- FeCo2Al8 (space group Immm): r2SCAN bulk modulus B 130 GPa
- Ba2Cd (space group I4/mmm): r²SCAN+rVV10 absorption cross section per particle volume (C_abs/V) for a small sphere immersed in water, 400 to 700 nm 42 μm²/μm³, absorption cross section per particle volume (C_abs/V) for a small sphere immersed in water, 700 to 1350 nm 7.7 μm²/μm³
- Gd3NiSi2 (space group Pnma): r2SCAN magnetic moment per atom 3.72 Bohr magnetons per atom; vs experiment: net moment = 3.6 μB/atom (by magnetisation measurements, on an annealed sample)
- Co2Al2Ge (space group P-3m1): r2SCAN shear modulus G 98.2 GPa, Young's modulus of elasticity 246 GPa, Poisson ratio 0.25, theoretical density 6.14 g/cm3, bulk modulus under hydrostatic loading 165 GPa, universal anisotropic index 0.13